MgAu4Sn in F-43m by DFT (PBEsol) -> N(E) within ~0.2 eV of E<sub>F</sub> 0.362 states/eV per atom
ZrWTe<sub>8</sub> in P422 by r²SCAN+rVV10 -> N(E) within ~0.2 eV of E<sub>F</sub> 0.259 states/eV per atom
Fe<sub>4</sub>Au<sub>2</sub>Ge<sub>2</sub>Si<sub>5</sub> in C2/m by DFT (PBE) -> net magnetic moment μ 0.00 μB per atom
Mn<sub>2</sub>GeMoO<sub>7</sub> in Cm by PET-OMat-S (machine-learned potential) -> arithmetic mean of the Voigt and Reuss shear moduli 35.59 GPa, isotropic Young's modulus in the Voigt–Reuss–Hill (VRH) scheme 95.03 GPa
Sr<sub>2</sub>HfSnO<sub>6</sub> in P4/mmm, external pressure of 5 GPa by DFT (PBEsol) -> m<sub>e</sub>* 0.32 m_e
CsCl-type silver iodide by PBE+D3(BJ) -> V/N 26.8 Å3/atom; vs experiment: AgI (P6mm): volume 34.45 Å³/atom (diffraction)
RuPdSi<sub>4</sub> in R-3m, under biaxial strain of +1% in the (0001) plane by DFT (PBE) -> N(E) within ~0.4 eV of E<sub>F</sub> 0.363 states/eV per atom, E<sub>strained</sub> − E<sub>unstrained</sub> 1.368 meV per atom, mean in-plane stress (negative in compression) 1.022 GPa
MnSTe in P-6m2 by rev-vdW-DF2 -> E<sub>f</sub> -0.28 eV atom⁻¹
Ga3PAsSb in P3m1 by DFT-LDA -> V/N 23.2 Å3/atom
Sr<sub>2</sub>ScTaO<sub>6</sub> in P4/mmm, +3.6% shear, axes [110] and [001] by DFT (PBE) -> E<sub>strained</sub> − E<sub>unstrained</sub> 3.665 meV per atom, tangential stress 2.437 GPa
TiTaAl<sub>6</sub> in C2/m, under biaxial strain of -2% in the (001) plane by PET-OMat-S (machine-learned potential) -> E<sub>strained</sub> − E<sub>unstrained</sub> 9.727 meV per atom, mean in-plane stress (negative in compression) -5.162 GPa
lead sulfite in P2<sub>1</sub>/m by DFT (PBEsol) -> lattice constant a 4.474 Å, b lattice parameter 5.319 Å, c lattice constant 6.316 Å, density ρ 6.600 g/cc, mean nearest-neighbour (NN) spacing 1.748 Å, β angle of the conventional unit cell 105.9 °; vs experiment: a = 4.542, b = 5.333, c = 6.413 Å (single crystal, X-ray diffraction, on the paper's own axes), density 6.4 g/cm³ (scotlandite, monoclinic, calculated from X-ray cell)
MgZnO2 in R-3m, -1% uniaxial strain along [0001] by DFT (r2SCAN) -> computed smallest valence-to-conduction band gap at the same k-point 3.031 eV; vs experiment: MgZnO2 (alloy, P63mc): band gap 4.5 eV (film)
Ru4Pb3Si in R3 by PET-OMat-S (machine-learned potential) -> bulk modulus B 113 GPa
ordered PbS<sub>0.5</sub>Se<sub>0.5</sub> in R-3m, under biaxial strain of +0.75% in the (0001) plane by DFT (PBE) -> V/N 28.8 Å3/atom
In<sub>2</sub>Al<sub>2</sub>PAs<sub>3</sub> in Pmm2 by DFT (PBEsol) -> density ρ 4.534 g/cc, mean nearest-neighbour (NN) spacing 2.469 Å, lattice constant a 4.127 Å, b lattice parameter 8.231 Å, c lattice constant 5.815 Å, average As-site bond length (4 nearest neighbors) 2.542 Å
AuIn2Sn2Sb in R3m, +2.4% biaxial strain in the (0001) plane, other dimensions held by PET-MAD-S 1.6 (machine-learned potential) -> E<sub>strained</sub> − E<sub>unstrained</sub> 8.138 meV per atom, mean in-plane stress (negative in compression) 1.861 GPa
Sr2CuTeO6 in I4/m by hybrid DFT (HSE06) -> net magnetic moment μ 0.10 μB per atom
titanium dioxide in P3<sub>2</sub>21, lattice parameters set to GeO<sub>2</sub> values by DFT (PBE) -> ε(0) 9.3; vs experiment: unstrained TiO2 (rutile, P42/mnm): static permittivity 100 (static)
Ga<sub>4</sub>Al<sub>2</sub>P<sub>3</sub>As<sub>3</sub> in P3m1 by DFT (PBE) -> density ρ 4.050 g/cc, mean nearest-neighbour (NN) spacing 2.421 Å, lattice constant a 3.964 Å, c lattice constant 19.60 Å, average Ga-site bond length (4 nearest neighbors) 2.437 Å
Cu2MgSiO4 in P-3m1 by rVV10 (remark: doubtful) -> N(E) within ~0.2 eV of E<sub>F</sub> 0.349 states/eV per atom
Sr<sub>2</sub>PbGeO<sub>6</sub> in P4/mmm by MACE-MPA-0 (machine-learned potential) -> lowest zone-center optical phonon frequency (negative if imaginary) -173.6 1/cm
ordered In<sub>0.5</sub>Ga<sub>0.5</sub>As in P3m1 by PBEsol+D3 -> V/N 25.4 Å3/atom
ScSbSeTe<sub>2</sub>, 2D sheet, uniaxial Δa/a<sub>0</sub> = +1% at fixed transverse dimensions, with a the shortest lattice vector by PET-MAD-S 1.6+D3(BJ) (machine-learned potential) -> E<sub>strained</sub> − E<sub>unstrained</sub> 0.569 meV per atom, uniaxial stress as force per unit width (positive for tension) 0.635 N/m
strontium aluminum niobate in P4/mmm, under biaxial strain of -2% in the (100) plane by DFT (r2SCAN) -> c lattice constant 7.636 Å, density ρ 5.551 g/cc, mean nearest-neighbour (NN) spacing 2.052 Å, minimum distance from O to its nearest neighbors 1.888 Å, distance from O to its farthest first-shell neighbor 1.989 Å, relative change in the (100) interplanar spacing 1.204 %
wurtzite aluminum nitride in P6<sub>3</sub>mc, under biaxial strain of +1.6% in the (10-10) plane by DFT-LDA -> ε(0) 8.6; vs experiment: unstrained AlN (wurtzite, P63mc): static permittivity 8.5 (approximate)
K<sub>6</sub>CTe in P-6m2, lattice parameters set to K<sub>6</sub>CSe values by PBE+D3 (remark: doubtful) -> N(E) within ~0.2 eV of E<sub>F</sub> 0.383 states/eV per atom
CsMoO3 in Pm-3m by LAK (remark: doubtful: it includes the strain energy of another functional's geometry) -> E<sub>f</sub> -1.94 eV atom⁻¹
Th<sub>2</sub>BiO<sub>2</sub>I in P4mm by DFT (PBEsol) (remark: without LO-TO splitting) -> highest optical phonon frequency at Γ 385 1/cm
CsTlF<sub>3</sub> in Fm-3m, under biaxial strain of -0.8% in the (110) plane by DFT (PBEsol) -> computed VBM–CBM gap 1.57 eV
LiFeAsO4 in I-4 by DFT (PBE) -> E<sub>f</sub> -1.39 eV atom⁻¹
Sc<sub>2</sub>PtCdZn<sub>2</sub> in Amm2 by PET-OMAD-S (machine-learned potential) -> arithmetic mean of the Voigt and Reuss shear moduli 47.05 GPa, isotropic Young's modulus in the Voigt–Reuss–Hill (VRH) scheme 123.0 GPa